Computed values

DFT-PBE predicts that orthorhombic Co5PdGe2Si (space group Amm2, orthorhombic) (remark: doubtful: it includes the strain energy of another functional's geometry) has a formation energy of -0.21 eV per atom.
PET-OMat-S (machine-learned potential) gives tetragonal CoPd2Fe (space group P4/mmm, tetragonal) an elastic constant C44 of 102.9 GPa, a Poisson's ratio (Hill average) of 0.283, a longitudinal speed of sound in a polycrystal of 5.052 km/s, a transverse speed of sound in a polycrystal of 2.779 km/s and an elastic Debye temperature of 386.8 K.
MACE-MPA-0 (machine-learned potential) predicts that Ti3Ta2Co4Cu (space group P4mm) (remark: doubtful: it relaxed to a cell whose proportions differ from the given one's by over 8%) has a shear modulus (Hill average) of 43.84 GPa, a Young's modulus (Hill average) of 121.1 GPa, an elastic constant C11 of 202.7 GPa, an elastic constant C12 of 135.2 GPa, an elastic constant C13 of 161.9 GPa and an elastic constant C33 of 232.8 GPa.
DFT-PBEsol gives CaCu5-type LaCo5 a density of states within about 0.2 eV of the Fermi level of 1.669 states/eV per atom, a spin polarisation near the Fermi level of -80.34 % and a largest spin moment on one atom of 1.542 μB. As measured, it has an ordered moment of 1.76 μB (for Co, 293 K, time-of-flight neutron powder diffraction).
RPBE predicts that an ultrathin sheet of HfSeTe (in-plane strain: +1.5%, biaxial) has an ionization potential of 4.87 eV.
DFT (r2SCAN) gives tetragonal ordered GeSe0.5Te0.5 (space group P4/mmm, tetragonal) a volume of 24.5 Å³ per atom.
DFT-PBEsol predicts that WC-type molybdenum mononitride (space group P-6m2, hexagonal) (ε_biax = +1.5% in the (0001) plane) has a lowest optical phonon at the zone centre (negative if imaginary) of 480.0 cm⁻¹.
HSE06@PBE gives hexagonal MgZn2O3 (space group P6_3mc, hexagonal) a theoretical band gap of 3.18 eV. In experiments on MgZn2O3 (alloy, P63mc), the band gap is 3.99 eV (film, optical transmission).